First-principles data

PbSb2O6 (P-31m), at 6 GPa by revPBE -> calculated energy gap 1.99 eV; vs experiment: PbSb2O6 (P-31m): optical gap 3.54 eV (taking the edge as indirect, at an unstated temperature, by diffuse reflectance, on a powder)
PbSi7 (I-42m) by DFT-LDA -> single-crystal elastic constant C44 62.40 GPa, νH 0.241, vL (polycrystal) 6.222 km/s, polycrystalline shear wave velocity 3.635 km/s, θD from elastic constants 429.8 K